KMgBO3 in P213 was studied in a hybrid's calculation of manganese's light (HSE06 ΔSCF on r²SCAN+U's structure, scaled to measurement), where its energy of Mn²⁺'s emission equals 1.95 eV.

Measurements on La3TaO7 (orthorhombic weberite, Cmcm) find a band gap of 4.6 eV. Within HSE06, lanthanum tantalum oxide (La3TaO7) in Pnma, #62 is found to have a calculated band gap of 5.19 eV.

tin germanide (SnGe2) in Cmcm, #63 was studied in r2SCAN, where its density equals 5.50 g/cm³, its cohesive energy equals 3.62 eV/atom and its states at Fermi level equals 0.014 per eV per atom.

Within r2SCAN, ZnB12N2 in R-3m, #166 is found to have a calculated band gap of 2.18 eV.

Within HSE06, lutetium yttrium chloride (LuYCl6) in Fdd2, #43 is found to have a calculated least direct gap of 6.29 eV.

Ra2PO2N2H in Cmc21, #36 was studied in r²SCAN+rVV10, where its calculated least direct gap equals 3.04 eV.

Within r2SCAN, zirconium titanium nitride (Zr5Ti4N10) in P-1, #2 is found to have a density of 6.08 g/cm³, an energy above competing phases of 73 meV/atom, a cohesive energy of 6.82 eV/atom and a states at Fermi level of 0.26 per eV per atom.

Within r2SCAN, sodium calcium cobalt nitride (Na5Ca7Co4N12) in Pm, #6 is found to have a formation energy of -0.52 eV/atom.